Relaxed structures from a DFT study of interstitial N in GeTe (R3m)

They can include metastable forms and reference structures, such as a clean host or a free molecule. Learned potentials proposed many of the starting structures, and made any amorphous part.

A periodic cell (Ge25NTe25, charge -5), relaxed in r2SCAN+rVV10 with forces of up to 0.26 eV/Å left:
51
Lattice="0 0 -10.8076 10.4285 6.0209 -3.6025 0 -12.0418 -3.6025" pbc="T T T"
Ge 10.254 -1.127 -14.672
Ge 8.268 -4.841 -14.431
Te 0.072 -9.559 -12.89
Te 2.021 -6.024 -12.862
Te 6.279 -6.041 -12.935
Te 6.332 1.198 -12.919
Te 8.458 4.882 -12.927
Te 4.2 -2.465 -12.824
Te 8.307 -2.453 -12.765
Ge 6.369 3.675 -11.125
Ge 4.223 -0.129 -10.98
Ge 8.226 0.021 -11.041
Ge 2.176 -3.56 -10.895
Ge 6.275 -3.577 -10.916
Ge 4.097 -7.814 -10.844
Ge 10.394 -3.585 -10.819
Ge 10.372 3.557 -10.827
Te 4.325 2.498 -9.703
Te 6.223 -1.262 -9.262
Te 2.19 -1.184 -9.288
Te 8.339 2.436 -9.33
Te 0.007 -4.786 -9.201
Te 4.181 -4.84 -9.215
Te 8.345 -4.785 -9.206
Te 10.395 -1.154 -9.224
Te 1.74 -8.254 -9.086
Te 10.422 6.014 -9.12
Ge 4.15 -2.597 -7.468
Ge 8.494 4.901 -7.376
Ge 6.292 -5.982 -7.269
Ge 2.134 -5.909 -7.309
Ge 8.433 -2.359 -7.292
Ge 5.714 1.433 -7.246
Ge 2.357 1.359 -7.033
N 4.043 2.333 -6.681
Te 4.206 -7.16 -5.713
Te 2.03 -3.624 -5.563
Te 6.285 -3.63 -5.6
Te 8.327 0.02 -5.613
Te 4.155 -0.389 -5.485
Te 6.482 3.738 -5.541
Ge 4.069 2.347 -4.615
Ge 1.997 -8.322 -3.775
Ge 4.133 -4.93 -3.834
Ge 0.042 -4.824 -3.711
Ge 6.38 -1.226 -3.705
Ge 8.399 2.416 -3.665
Ge 2.096 -1.251 -3.617
Te 2.101 1.208 -2.058
Te 0.031 -2.425 -2.004
Ge 0.151 0.085 -0.23

A periodic cell (Ge25NTe25, charge -4, atomic moments summing to 0.5 μB), relaxed in r2SCAN+rVV10 with forces of up to 0.26 eV/Å left:
51
Lattice="0 0 -10.8076 10.4285 6.0209 -3.6025 0 -12.0418 -3.6025" pbc="T T T"
Ge 10.241 -1.114 -14.617
Ge 8.289 -4.867 -14.411
Te 6.279 -6.047 -12.95
Te 0.082 -9.566 -12.906
Te 2.052 -6.027 -12.91
Te 6.325 1.208 -12.936
Te 8.454 4.88 -12.936
Te 4.203 -2.46 -12.849
Te 8.314 -2.449 -12.802
Ge 6.366 3.671 -11.121
Ge 4.204 -0.113 -10.984
Ge 8.225 0.034 -11.016
Ge 2.153 -3.561 -10.856
Ge 6.258 -3.591 -10.882
Ge 4.114 -7.814 -10.84
Ge 10.4 -3.594 -10.81
Ge 10.359 3.588 -10.81
Te 4.321 2.494 -9.711
Te 2.186 -1.173 -9.307
Te 6.241 -1.233 -9.306
Te 8.336 2.44 -9.343
Te 0.022 -4.767 -9.238
Te 4.178 -4.836 -9.219
Te 8.345 -4.784 -9.227
Te 10.401 -1.154 -9.248
Te 1.752 -8.267 -9.085
Te 10.421 6.012 -9.136
Ge 4.158 -2.617 -7.414
Ge 2.1 -5.963 -7.269
Ge 6.288 -5.993 -7.266
Ge 8.428 -2.378 -7.253
Ge 8.503 4.908 -7.348
Ge 5.724 1.446 -7.241
Ge 2.367 1.363 -7.03
N 4.053 2.338 -6.679
Te 4.213 -7.17 -5.731
Te 2.036 -3.62 -5.602
Te 6.313 -3.622 -5.635
Te 8.331 0.014 -5.616
Te 6.49 3.745 -5.558
Te 4.152 -0.374 -5.484
Ge 4.087 2.356 -4.609
Ge 2.002 -8.347 -3.781
Ge 4.142 -4.937 -3.812
Ge 0.022 -4.83 -3.676
Ge 6.315 -1.229 -3.662
Ge 8.382 2.419 -3.662
Ge 2.091 -1.242 -3.609
Te 2.097 1.206 -2.08
Te 0.03 -2.422 -2.022
Ge 0.152 0.088 -0.21

A periodic cell (Ge50NTe50, charge -5), relaxed in r2SCAN+rVV10:
101
Lattice="10.4285 -6.0209 -7.205 0 12.0418 -7.205 10.4285 6.0209 7.205" pbc="T T T"
Ge 10.431 3.586 -10.811
Ge 8.409 7.13 -10.787
Ge 12.908 7.568 -10.783
N 14.627 8.359 -10.317
Te 10.383 -1.113 -9.381
Te 12.511 2.391 -9.361
Te 8.356 2.458 -9.374
Te 6.261 6.041 -9.405
Te 4.191 9.648 -9.369
Te 8.281 9.7 -9.335
Te 10.425 6.061 -9.243
Te 14.622 5.606 -9.069
Te 12.19 9.828 -9.125
Te 17.059 9.83 -9.115
Ge 14.627 8.294 -8.35
Ge 8.458 4.822 -7.295
Ge 8.433 -2.459 -7.234
Ge 10.483 1.144 -7.23
Ge 12.585 4.78 -7.242
Ge 2.097 8.398 -7.172
Ge 6.284 8.392 -7.166
Ge 10.49 8.353 -7.245
Ge 0.08 12.019 -7.202
Ge 8.319 12.014 -7.203
Ge 12.528 12.026 -7.156
Ge 16.718 12.019 -7.144
Te 10.512 -3.514 -5.776
Te 12.526 0.022 -5.767
Te 8.356 0.079 -5.762
Te 6.27 3.65 -5.764
Te 12.536 7.261 -5.782
Te 16.704 7.266 -5.782
Te 2.168 10.891 -5.762
Te 6.224 10.889 -5.761
Te 14.618 10.871 -5.771
Te 10.39 3.638 -5.685
Te 14.623 3.631 -5.692
Te 4.186 7.225 -5.742
Te 10.407 10.907 -5.696
Te 18.839 10.906 -5.692
Te 8.301 7.251 -5.646
Ge 14.61 -1.902 -3.868
Ge 10.566 6.019 -3.845
Ge 18.682 6.018 -3.845
Ge 14.616 13.058 -3.798
Ge 4.192 2.38 -3.666
Ge 8.407 2.467 -3.715
Ge 14.622 5.936 -3.708
Ge 2.018 5.955 -3.689
Ge 6.377 5.957 -3.693
Ge 12.52 9.556 -3.664
Ge 16.725 9.565 -3.665
Ge 6.238 -1.256 -3.638
Ge 10.31 -1.176 -3.591
Ge 12.584 2.331 -3.611
Ge 16.659 2.33 -3.609
Ge 4.197 9.392 -3.64
Ge 8.39 9.608 -3.602
Ge 10.406 13.145 -3.583
Ge 5.915 13.581 -3.562
Te 2.086 1.286 -2.181
Te 6.295 1.286 -2.179
Te 10.408 1.314 -2.155
Te 18.838 1.316 -2.159
Te 4.195 4.888 -2.165
Te 8.431 4.909 -2.177
Te 12.541 4.884 -2.215
Te 16.7 4.884 -2.217
Te 6.309 8.414 -2.159
Te 10.457 8.476 -2.163
Te 14.622 8.475 -2.188
Te 12.546 12.057 -2.198
Te 14.617 1.226 -2.098
Te 10.529 15.723 -2.139
Te 8.394 12.08 -2.035
Ge 2.066 3.624 -0.318
Ge 6.333 3.619 -0.316
Ge 4.202 -0.143 -0.204
Ge 14.622 3.497 -0.135
Ge 10.355 10.839 -0.084
Ge 10.38 3.566 -0.033
Ge 4.195 7.127 -0.029
Ge 8.33 7.161 -0.03
Ge 12.541 7.197 -0.019
Ge 16.693 7.204 -0.018
Ge 14.614 10.736 -0.021
Ge 6.237 10.811 -0.042
Ge 8.327 14.376 -0.034
Te 4.196 2.512 1.029
Te 8.306 2.505 1.426
Te 6.289 6.038 1.441
Te 10.451 6.097 1.444
Te 14.62 6.089 1.434
Te 12.538 9.662 1.442
Te 12.527 2.528 1.451
Te 16.709 2.525 1.457
Te 8.418 9.656 1.516
Te 10.515 13.275 1.562
Ge 10.409 8.493 3.491
Ge 8.5 4.845 3.613
Ge 12.574 4.767 3.566

A periodic cell (Ge50NTe50, charge -4, atomic moments summing to 0.5 μB), relaxed in r2SCAN+rVV10 with forces of up to 0.10 eV/Å left:
101
Lattice="10.4285 -6.0209 -7.205 0 12.0418 -7.205 10.4285 6.0209 7.205" pbc="T T T"
Ge 10.418 3.59 -10.806
Ge 8.383 7.118 -10.79
Ge 12.908 7.439 -10.701
N 14.591 8.35 -10.262
Te 10.381 -1.139 -9.386
Te 8.342 2.439 -9.379
Te 12.483 2.376 -9.36
Te 6.244 6.026 -9.405
Te 4.179 9.633 -9.381
Te 8.273 9.685 -9.354
Te 10.392 6.041 -9.248
Te 12.193 9.844 -9.159
Te 17.003 9.832 -9.168
Te 14.602 5.599 -9.142
Ge 14.59 8.277 -8.271
Ge 8.43 4.816 -7.306
Ge 8.417 -2.473 -7.233
Ge 10.466 1.121 -7.237
Ge 12.543 4.763 -7.195
Ge 10.45 8.322 -7.207
Ge 6.255 8.386 -7.215
Ge 0.055 11.989 -7.217
Ge 8.321 11.992 -7.215
Ge 12.523 12.018 -7.165
Ge 16.701 12.013 -7.18
Te 10.491 -3.544 -5.767
Te 12.513 0.016 -5.764
Te 8.344 0.061 -5.758
Te 6.259 3.636 -5.762
Te 4.175 7.214 -5.763
Te 12.525 7.245 -5.784
Te 16.689 7.245 -5.779
Te 2.146 10.878 -5.776
Te 6.224 10.867 -5.784
Te 14.607 10.867 -5.787
Te 10.392 3.632 -5.727
Te 14.608 3.624 -5.694
Te 8.293 7.247 -5.699
Te 10.398 10.891 -5.709
Te 18.815 10.89 -5.722
Ge 10.539 6.013 -3.817
Ge 18.678 6.018 -3.823
Ge 14.609 13.07 -3.796
Ge 14.589 -1.841 -3.658
Ge 6.224 -1.274 -3.657
Ge 4.184 2.373 -3.681
Ge 8.372 2.43 -3.685
Ge 2.027 5.931 -3.669
Ge 6.335 5.936 -3.662
Ge 14.614 5.94 -3.677
Ge 16.708 9.555 -3.655
Ge 10.281 -1.186 -3.625
Ge 12.566 2.337 -3.607
Ge 16.659 2.335 -3.605
Ge 4.183 9.354 -3.632
Ge 8.374 9.614 -3.594
Ge 12.515 9.556 -3.648
Ge 10.397 13.136 -3.59
Ge 5.827 13.47 -3.531
Te 2.082 1.264 -2.186
Te 6.273 1.266 -2.193
Te 10.393 1.296 -2.159
Te 18.817 1.296 -2.154
Te 4.181 4.874 -2.169
Te 8.413 4.887 -2.181
Te 12.519 4.874 -2.208
Te 16.699 4.873 -2.209
Te 6.297 8.399 -2.151
Te 10.446 8.462 -2.17
Te 14.612 8.454 -2.172
Te 12.536 12.048 -2.204
Te 14.607 1.253 -2.097
Te 8.382 12.061 -2.056
Te 10.501 15.703 -2.136
Ge 2.04 3.595 -0.253
Ge 6.326 3.591 -0.263
Ge 4.192 -0.119 -0.174
Ge 14.611 3.506 -0.119
Ge 10.354 10.841 -0.11
Ge 10.382 3.55 -0.035
Ge 4.186 7.127 -0.014
Ge 8.325 7.144 -0.028
Ge 12.53 7.195 -0.012
Ge 16.676 7.192 -0.012
Ge 14.605 10.723 -0.015
Ge 6.25 10.784 0.012
Ge 8.331 14.349 -0.012
Ge 12.532 14.417 -0.003
Te 4.191 2.49 1.077
Te 8.307 2.474 1.426
Te 6.274 6.032 1.442
Te 10.438 6.079 1.45
Te 14.603 6.082 1.445
Te 12.513 9.661 1.436
Te 12.519 2.512 1.455
Te 16.698 2.506 1.451
Te 8.395 9.654 1.479
Te 10.486 13.273 1.504
Ge 10.427 8.444 3.526
Ge 12.557 4.744 3.563
Ge 8.493 4.828 3.592

A periodic cell (Ge25NTe25, charge -4, net moment 1 μB), relaxed in HSE06:
51
Lattice="0 0 -10.8076 10.4285 6.0209 -3.6025 0 -12.0418 -3.6025" pbc="T T T"
Ge 10.218 -1.097 -14.621
Ge 8.283 -4.873 -14.39
Ge 6.319 -1.219 -14.444
Te 6.264 -6.046 -12.977
Te 0.075 -9.569 -12.946
Te 2.054 -6.028 -12.944
Te 4.205 -2.45 -12.874
Te 6.329 1.208 -12.924
Te 8.448 4.876 -12.949
Te 8.318 -2.453 -12.817
Ge 6.362 3.671 -11.102
Ge 4.204 -0.125 -10.983
Ge 8.215 0.032 -11.022
Ge 6.262 -3.571 -10.882
Ge 4.12 -7.831 -10.808
Ge 2.162 -3.557 -10.833
Ge 10.405 -3.603 -10.785
Ge 10.352 3.584 -10.787
Te 4.31 2.485 -9.713
Te 8.327 2.426 -9.374
Te 0.029 -4.789 -9.261
Te 2.18 -1.172 -9.342
Te 6.236 -1.234 -9.342
Te 10.41 -1.158 -9.27
Te 4.185 -4.812 -9.221
Te 8.338 -4.797 -9.248
Te 10.405 6.003 -9.155
Te 1.761 -8.266 -9.077
Ge 4.159 -2.65 -7.414
Ge 8.52 4.917 -7.338
Ge 2.105 -5.96 -7.24
Ge 6.289 -5.997 -7.223
Ge 8.431 -2.374 -7.231
Ge 5.71 1.46 -7.206
Ge 2.4 1.385 -7.014
N 4.068 2.346 -6.663
Te 4.211 -7.168 -5.722
Te 6.298 -3.604 -5.657
Te 2.036 -3.614 -5.611
Te 8.357 0.006 -5.62
Te 4.15 -0.365 -5.477
Te 6.489 3.745 -5.548
Ge 4.093 2.361 -4.628
Ge 1.996 -8.342 -3.778
Ge 4.137 -4.945 -3.818
Ge 0.04 -4.839 -3.676
Ge 2.085 -1.231 -3.58
Ge 8.38 2.42 -3.62
Te 2.087 1.204 -2.091
Te 0.017 -2.426 -2.045
Ge 0.162 0.091 -0.222

A periodic cell (Ge25NTe25, charge -5), relaxed in HSE06:
51
Lattice="0 0 -10.8076 10.4285 6.0209 -3.6025 0 -12.0418 -3.6025" pbc="T T T"
Ge 10.228 -1.11 -14.693
Ge 8.256 -4.847 -14.402
Ge 8.394 2.417 -14.431
Te 6.264 -6.041 -12.962
Te 0.064 -9.563 -12.931
Te 2.002 -6.032 -12.886
Te 6.337 1.19 -12.907
Te 8.455 4.881 -12.939
Te 4.205 -2.455 -12.843
Te 8.306 -2.46 -12.769
Ge 6.372 3.677 -11.111
Ge 4.221 -0.147 -10.97
Ge 8.215 0.015 -11.049
Ge 2.191 -3.555 -10.885
Ge 6.285 -3.555 -10.929
Ge 4.106 -7.833 -10.814
Ge 10.4 -3.595 -10.788
Ge 10.361 3.548 -10.799
Te 4.323 2.492 -9.703
Te 8.332 2.423 -9.359
Te 6.207 -1.278 -9.282
Te 2.181 -1.187 -9.327
Te 0.001 -4.813 -9.216
Te 4.186 -4.818 -9.228
Te 8.335 -4.796 -9.228
Te 10.406 -1.156 -9.238
Te 1.746 -8.257 -9.072
Te 10.407 6.004 -9.132
Ge 4.152 -2.632 -7.485
Ge 8.516 4.915 -7.362
Ge 2.152 -5.888 -7.295
Ge 8.448 -2.349 -7.28
Ge 6.292 -5.983 -7.226
Ge 5.7 1.45 -7.212
Ge 2.392 1.38 -7.013
N 4.059 2.341 -6.663
Te 4.201 -7.151 -5.705
Te 2.025 -3.621 -5.563
Te 6.265 -3.616 -5.611
Te 8.35 0.013 -5.626
Te 4.152 -0.382 -5.469
Te 6.481 3.74 -5.531
Ge 4.081 2.354 -4.633
Ge 1.986 -8.317 -3.765
Ge 4.123 -4.937 -3.844
Ge 0.066 -4.827 -3.723
Ge 6.408 -1.214 -3.693
Ge 2.089 -1.239 -3.583
Te 2.091 1.207 -2.068
Te 0.015 -2.429 -2.025
Ge 0.161 0.091 -0.246

A periodic cell (Ge25NTe25, charge +3), relaxed in HSE06 with forces of up to 0.19 eV/Å left:
51
Lattice="0 0 -10.8076 10.4285 6.0209 -3.6025 0 -12.0418 -3.6025" pbc="T T T"
Te 8.394 -7.185 -16.58
Ge 6.204 -8.328 -14.474
Ge 8.116 -4.663 -14.359
Ge 10.379 -1.253 -14.434
Te 4.183 -9.558 -12.98
Te 4.12 -2.294 -12.962
Te 6.269 1.278 -13.016
Te 0.017 -9.649 -12.948
Te 2.076 -5.984 -12.946
Te 6.165 -5.914 -12.895
Te 8.26 -2.264 -12.897
Te 9.888 -5.707 -12.466
Ge 2.105 -3.771 -10.884
Ge 4.28 0.087 -10.878
Ge 4.048 -7.338 -10.751
Ge 6.214 -3.606 -10.78
Ge 8.341 0.105 -10.787
Te 2.166 -1.206 -9.531
Te 0.032 -4.819 -9.403
Te 8.336 -4.785 -9.362
Te 8.449 2.673 -9.401
Te 1.963 -8.559 -9.314
Te 4.18 -4.851 -9.334
Te 6.31 -1.125 -9.332
Ge 2.087 -6.138 -7.356
Ge 1.941 0.662 -7.411
Ge 4.165 -9.626 -7.3
Ge 6.316 -6.072 -7.309
Ge 4.239 -2.484 -7.289
Ge 8.402 -2.444 -7.251
Ge 0.306 -2.339 -7.208
Ge 6.265 1.135 -7.224
Ge 10.369 1.224 -7.214
Ge 0.101 -9.477 -7.072
Ge 8.262 4.67 -7.122
N 0.649 -0.549 -6.607
Te 4.224 -7.218 -5.832
Te 2.264 -3.727 -5.784
Te 6.311 -3.615 -5.826
Te 4.225 -0.066 -5.785
Te 8.362 -0.018 -5.762
Te 2.114 -10.815 -5.712
Te 0.018 -7.048 -5.692
Te 10.405 3.641 -5.678
Te 6.142 3.533 -5.641
Ge 0.001 -12.024 -3.706
Ge 6.192 -1.154 -3.653
Ge 8.385 2.465 -3.66
Ge 2.041 -8.461 -3.614
Ge 4.082 -4.737 -3.552
Ge 2.015 -1.208 -3.595

A periodic cell (Ge25NTe25, charge +2, net moment 1 μB), relaxed in HSE06 with forces of up to 0.22 eV/Å left:
51
Lattice="0 0 -10.8076 10.4285 6.0209 -3.6025 0 -12.0418 -3.6025" pbc="T T T"
Ge 6.22 -8.37 -14.468
Ge 10.377 -1.258 -14.433
Ge 8.133 -4.695 -14.314
Te 0.024 -9.655 -12.954
Te 4.193 -9.587 -12.989
Te 4.132 -2.324 -12.994
Te 6.265 1.289 -13.003
Te 8.406 4.847 -12.958
Te 2.082 -6.01 -12.942
Te 6.143 -5.941 -12.892
Te 8.253 -2.265 -12.901
Te 9.93 -5.733 -12.427
Ge 2.112 -3.774 -10.895
Ge 4.281 0.053 -10.901
Ge 4.065 -7.326 -10.758
Ge 6.224 -3.619 -10.799
Ge 8.332 0.107 -10.772
Te 2.18 -1.211 -9.531
Te 0.043 -4.84 -9.412
Te 8.346 -4.794 -9.369
Te 8.432 2.638 -9.362
Te 1.978 -8.558 -9.33
Te 4.186 -4.851 -9.327
Te 6.305 -1.143 -9.329
Ge 1.943 0.686 -7.424
Ge 4.167 -9.604 -7.282
Ge 2.081 -6.091 -7.324
Ge 6.321 -6.043 -7.278
Ge 4.215 -2.465 -7.262
Ge 0.226 -2.277 -7.3
Ge 8.388 -2.44 -7.246
Ge 6.255 1.157 -7.229
Ge 10.389 1.214 -7.21
Ge 0.123 -9.465 -7.089
Ge 8.265 4.665 -7.114
N 0.649 -0.51 -6.645
Te 4.221 -7.189 -5.794
Te 2.175 -3.669 -5.796
Te 6.305 -3.59 -5.784
Te 4.205 -0.03 -5.769
Te 8.352 -0.005 -5.76
Te 0.012 -7.035 -5.684
Te 10.418 3.637 -5.681
Te 6.153 3.545 -5.627
Ge 0.004 -12.03 -3.699
Ge 6.192 -1.158 -3.681
Ge 8.383 2.46 -3.659
Ge 2.056 -8.476 -3.625
Ge 4.082 -4.798 -3.614
Ge 2.031 -1.211 -3.618
Te 2.124 1.216 -2.112

A periodic cell (Ge25NTe25, charge +1, net moment 2 μB), relaxed in HSE06 with forces of up to 0.23 eV/Å left:
51
Lattice="0 0 -10.8076 10.4285 6.0209 -3.6025 0 -12.0418 -3.6025" pbc="T T T"
Ge 6.241 -8.386 -14.447
Ge 10.388 -1.244 -14.43
Ge 8.172 -4.719 -14.293
Te 0.018 -9.651 -12.961
Te 4.197 -9.603 -12.975
Te 2.076 -6.017 -12.952
Te 4.121 -2.341 -12.982
Te 6.266 1.266 -12.958
Te 8.384 4.84 -12.961
Te 6.161 -5.947 -12.886
Te 8.274 -2.29 -12.89
Te 9.985 -5.789 -12.438
Ge 2.087 -3.77 -10.901
Ge 4.296 0.079 -10.933
Ge 4.061 -7.315 -10.759
Ge 6.22 -3.617 -10.801
Ge 8.345 0.111 -10.777
Te 2.18 -1.212 -9.543
Te 0.022 -4.849 -9.404
Te 8.32 -4.805 -9.356
Te 8.431 2.598 -9.374
Te 2.006 -8.537 -9.328
Te 4.173 -4.844 -9.33
Te 6.298 -1.131 -9.336
Te 6.143 -8.493 -9.221
Ge 0.322 -2.207 -7.377
Ge 2.002 0.759 -7.448
Ge 4.14 -9.617 -7.251
Ge 2.082 -6.084 -7.3
Ge 6.29 -6.058 -7.269
Ge 10.42 -6.007 -7.301
Ge 8.376 -2.441 -7.256
Ge 4.223 -2.457 -7.242
Ge 6.278 1.173 -7.248
Ge 10.371 1.209 -7.219
Ge 0.052 -9.46 -7.134
Ge 8.22 4.653 -7.137
N 0.723 -0.467 -6.696
Te 4.193 -7.207 -5.758
Te 2.184 -3.64 -5.781
Te 6.305 -3.6 -5.762
Te 4.225 -0.024 -5.78
Te 8.353 -0.012 -5.751
Te 2.078 -10.809 -5.712
Te 0.021 -7.054 -5.669
Te 10.393 3.628 -5.679
Ge 6.19 -1.171 -3.657
Ge 2.063 -8.478 -3.638
Ge 4.088 -4.797 -3.619
Ge 1.994 -1.209 -3.607
Ge 8.354 2.454 -3.648

A periodic cell (Ge25NTe25, charge +1), relaxed in HSE06 with forces of up to 0.20 eV/Å left:
51
Lattice="0 0 -10.8076 10.4285 6.0209 -3.6025 0 -12.0418 -3.6025" pbc="T T T"
Ge 6.249 -8.403 -14.447
Ge 10.361 -1.253 -14.428
Ge 8.166 -4.739 -14.246
Te 0.044 -9.66 -12.967
Te 4.199 -9.599 -12.994
Te 4.132 -2.347 -13.009
Te 6.246 1.287 -12.994
Te 8.384 4.829 -12.96
Te 2.082 -6.028 -12.933
Te 6.128 -5.977 -12.878
Te 8.246 -2.279 -12.898
Te 9.977 -5.769 -12.379
Ge 2.108 -3.774 -10.903
Ge 4.292 0.044 -10.916
Ge 4.08 -7.308 -10.759
Ge 6.217 -3.631 -10.836
Ge 8.32 0.124 -10.75
Te 2.183 -1.215 -9.527
Te 0.05 -4.856 -9.408
Te 8.335 -4.802 -9.379
Te 1.98 -8.565 -9.347
Te 4.181 -4.839 -9.328
Te 6.291 -1.161 -9.335
Te 8.409 2.598 -9.313
Ge 0.243 -2.158 -7.4
Ge 1.974 0.731 -7.425
Ge 4.155 -9.596 -7.275
Ge 2.081 -6.044 -7.297
Ge 6.318 -6.026 -7.268
Ge 10.423 -6.017 -7.295
Ge 4.226 -2.454 -7.23
Ge 8.382 -2.447 -7.235
Ge 6.247 1.165 -7.246
Ge 10.409 1.196 -7.219
Ge 0.116 -9.475 -7.107
Ge 8.253 4.653 -7.126
N 0.662 -0.431 -6.687
Te 4.216 -7.179 -5.78
Te 2.125 -3.629 -5.796
Te 8.344 -0.001 -5.77
Te 0.007 -7.027 -5.686
Te 6.314 -3.591 -5.745
Te 4.189 -0.015 -5.745
Te 10.413 3.627 -5.686
Te 6.167 3.556 -5.624
Ge 6.191 -1.165 -3.697
Ge 8.383 2.447 -3.656
Ge 2.076 -8.476 -3.637
Ge 4.088 -4.835 -3.648
Ge 2.018 -1.2 -3.633
Te 2.124 1.208 -2.116

A periodic cell (Ge25NTe25, net moment 1 μB), relaxed in DD-RSH-CAM with forces of up to 0.24 eV/Å left:
51
Lattice="0 0 -10.8076 10.4285 6.0209 -3.6025 0 -12.0418 -3.6025" pbc="T T T"
Ge 6.243 -8.428 -14.456
Ge 10.373 -1.246 -14.436
Ge 8.197 -4.774 -14.243
Te 0.038 -9.653 -12.959
Te 4.139 -2.366 -12.981
Te 2.08 -6.035 -12.939
Te 6.139 -5.978 -12.856
Te 8.266 -2.303 -12.873
Te 6.268 1.273 -12.941
Te 8.375 4.834 -12.948
Te 10.027 -5.833 -12.398
Ge 4.302 0.056 -10.97
Ge 2.088 -3.767 -10.92
Ge 4.075 -7.301 -10.777
Ge 6.224 -3.631 -10.835
Ge 8.327 0.1 -10.772
Te 2.194 -1.218 -9.538
Te 0.03 -4.859 -9.386
Te 4.193 2.42 -9.366
Te 2.007 -8.545 -9.328
Te 4.174 -4.839 -9.307
Te 8.316 -4.816 -9.335
Te 6.282 -1.151 -9.316
Te 8.397 2.548 -9.314
Te 6.149 -8.479 -9.193
Ge 0.288 -2.113 -7.459
Ge 2.02 0.802 -7.452
Ge 4.148 -9.61 -7.254
Ge 2.071 -6.043 -7.29
Ge 6.297 -6.036 -7.278
Ge 10.419 -6.007 -7.313
Ge 8.375 -2.438 -7.258
Ge 6.28 1.195 -7.279
Ge 0.066 -9.465 -7.176
Ge 4.213 -2.443 -7.218
Ge 10.39 1.205 -7.239
Ge 8.216 4.65 -7.149
N 0.715 -0.391 -6.758
Te 2.112 -3.608 -5.76
Te 2.085 -10.817 -5.702
Te 4.196 -7.189 -5.729
Te 0.013 -7.051 -5.653
Te 6.308 -3.589 -5.715
Te 4.199 0.006 -5.732
Te 8.342 0.001 -5.741
Te 10.403 3.626 -5.675
Ge 2.08 -8.477 -3.669
Ge 4.095 -4.831 -3.668
Ge 2.021 -1.2 -3.651
Ge 6.19 -1.186 -3.697
Ge 8.36 2.457 -3.668

A periodic cell (Ge25NTe25, charge -1), relaxed in DD-RSH-CAM with forces of up to 0.27 eV/Å left:
51
Lattice="0 0 -10.8076 10.4285 6.0209 -3.6025 0 -12.0418 -3.6025" pbc="T T T"
Ge 8.397 -5.103 -14.606
Te 8.351 -2.443 -13.564
Te 0.092 -9.621 -12.964
Te 2.204 -5.993 -12.979
Te 8.412 4.708 -12.967
Te 6.356 -6.014 -12.925
Te 4.263 -2.386 -12.926
Te 6.351 1.186 -12.944
N 8.688 -2.252 -11.585
Ge 0.149 -7.18 -11.137
Ge 4.103 -0.023 -10.975
Ge 2.04 -10.805 -10.932
Ge 4.162 -7.285 -10.895
Ge 2.064 -3.652 -10.895
Ge 10.093 -3.348 -10.921
Ge 8.438 -0.483 -10.924
Ge 6.292 3.596 -10.809
Ge 10.409 3.595 -10.838
Ge 6.31 -3.627 -10.71
Te 2.122 -8.405 -9.356
Te 0.076 -4.855 -9.357
Te 2.155 -1.214 -9.351
Te 4.244 -4.817 -9.276
Te 4.269 2.407 -9.276
Te 8.362 -4.838 -9.191
Te 6.283 -1.238 -9.195
Te 8.437 2.466 -9.238
Ge 8.295 -2.476 -7.355
Ge 8.324 4.71 -7.37
Ge 6.272 -6.038 -7.323
Ge 4.201 -2.446 -7.324
Ge 6.233 1.198 -7.283
Ge 2.131 -6.034 -7.196
Te 8.434 0.015 -5.759
Te 4.145 0.054 -5.763
Te 4.256 -7.227 -5.676
Te 2.161 -3.597 -5.675
Te 6.296 -3.63 -5.742
Te 0.065 0.031 -5.736
Te 6.317 3.616 -5.747
Te 0.169 -7.167 -5.53
Ge 4.199 -4.842 -3.78
Ge 6.071 -1.075 -3.8
Ge 2.146 -8.48 -3.7
Ge 0.023 -4.798 -3.7
Ge 8.384 2.293 -3.729
Ge 2.126 -1.226 -3.603
Ge 4.182 2.339 -3.637
Te 0.085 -2.382 -2.069
Te 2.216 1.196 -2.035
Ge 0.018 -0.08 -0.075

A periodic cell (Ge25NTe25, charge -3), relaxed in DD-RSH-CAM with forces of up to 0.22 eV/Å left:
51
Lattice="0 0 -10.8076 10.4285 6.0209 -3.6025 0 -12.0418 -3.6025" pbc="T T T"
Ge 10.209 -1.128 -14.533
Ge 8.306 -4.892 -14.422
Ge 6.224 -1.241 -14.396
Te 2.117 -6.026 -12.975
Te 6.279 -6.047 -12.957
Te 8.463 4.884 -12.955
Te 0.09 -9.574 -12.92
Te 4.192 -2.464 -12.876
Te 8.349 -2.431 -12.883
Te 6.298 1.23 -12.948
Ge 6.376 3.68 -11.11
Ge 4.192 -0.102 -10.995
Ge 8.221 0.055 -11.014
Ge 4.139 -7.815 -10.834
Ge 6.186 -3.622 -10.78
Ge 10.41 -3.608 -10.808
Ge 2.122 -3.543 -10.831
Ge 10.346 3.616 -10.817
Te 4.318 2.488 -9.726
Te 6.27 -1.176 -9.372
Te 8.332 2.437 -9.355
Te 0.052 -4.762 -9.256
Te 2.183 -1.158 -9.314
Te 10.391 -1.159 -9.269
Te 4.176 -4.852 -9.248
Te 8.351 -4.799 -9.235
Te 1.765 -8.261 -9.09
Ge 8.512 4.91 -7.357
Ge 4.13 -2.64 -7.329
Ge 2.039 -6.037 -7.191
Ge 6.282 -5.997 -7.244
Ge 8.422 -2.412 -7.229
Ge 10.386 1.149 -7.177
Ge 5.733 1.469 -7.232
Ge 2.399 1.383 -7.037
N 4.076 2.35 -6.667
Te 4.215 -7.205 -5.743
Te 2.071 -3.601 -5.681
Te 6.334 -3.599 -5.655
Te 0.011 0.006 -5.567
Te 8.321 0.018 -5.647
Te 6.514 3.76 -5.563
Te 4.158 -0.365 -5.485
Ge 4.116 2.374 -4.614
Ge 2.012 -8.363 -3.788
Ge 4.162 -4.952 -3.808
Ge 2.08 -1.226 -3.605
Ge 8.38 2.416 -3.644
Te 2.096 1.207 -2.106
Te 0.022 -2.413 -2.031
Ge 0.164 0.092 -0.195
